Computed values

* LiSmSn2 (Cmcm, orthorhombic): r2SCAN atomic volume 24 Å³ per atom
* CsCd4As3 (P4/mmm): PBE atomic volume 29 Å³ per atom; vs experiment: volume 27.29 Å³/atom (200 K, diffraction)
* ZrPdSn (P63mc, hexagonal): r2SCAN atomic volume 20 Å³ per atom; vs experiment: ZrPdSn (F-43m): volume 21.05 Å³/atom (diffraction)
* CsCl-type germanium telluride: r²SCAN+D4 atomic volume 25 Å³ per atom; vs experiment: GeTe (Fm-3m): volume 27.16 Å³/atom (diffraction)